DFT results

Crystal	Space group	System	Theory	Calculated electronic band gap [eV]	experimental value
Cu₂CdSiTe₂S₂	C2, no. 5	-	an optimally tuned hybrid with spin-orbit coupling	1.7	-
HgCd4S5	R3m	-	HSE06	1.5	-
Bi2GeS4	R-3m	-	HSE06+D3	1.0	-
CaCuIn₂	Cmcm, no. 63	-	r²SCAN	0.0	-
chalcopyrite silver aluminum sulfide	-	-	an optimally tuned hybrid with spin-orbit coupling	3.9	band gap = 3.13 eV (single crystal, room-temperature gap)
CuPtSbS₂	Cmc2₁, no. 36	-	HSE06+D3	0.6	-
CdSiN2	Pna21	-	HSE06	2.8	-
schafarzikite-type MgSb₂O₄	-	-	r²SCAN	2.8	-
AgMg₂AlSe₄	Pmn2₁, no. 31	-	HSE06	3.0	-
AgCuZnSiTeS₃	P1, no. 1	-	HSE06	2.3	-
scheelite-type silver pertechnetate	-	-	HSE06	2.5	-
V₂MoOs	Fm3̄m, no. 225	-	r²SCAN	0.0	-
Sc₄Nb₄(TeO₄)(PO₄)₈(SO₄)₃	P1, no. 1	-	r2SCANh	3.7	-
Y₂₄ZnTa₈N₃₂	Fmmm, no. 69	spin polarisation off	r²SCAN	0.0	-
anti-K2NiF4-type Ca₄Bi₂O	-	-	DD-r2SCANH with spin-orbit coupling	1.1	-
Ge2Te3	C2/m	-	HSE06	1.2	-
BaGa₂SiSe₆	P1, no. 1	-	HSE06	3.0	BaGa2SiSe6 (trigonal, R3): band gap = 2.88 eV
Ba2Ca2As2O	I4/mmm	-	HSE06	1.1	-
NbBe16Sn7Ge8As32	P-4	-	HSE06	1.0	-
AgCdGaTe₃	C222, no. 21	-	r2SCAN+rVV10	0.5	-
Rb₃OCl	Pnma, no. 62	-	HSE06	2.6	-
Tl₂PbSb	Pbcm, no. 57	-	r2SCAN+rVV10	0.0	-
Hg₂CdTeSe₂	Cmc2₁, no. 36	-	QSGW	0.7	-
spinel MgSc2Se4	Fd-3m	-	G0W0 with spin-orbit coupling	2.6	band gap = 2.3 eV (powder, optical absorption)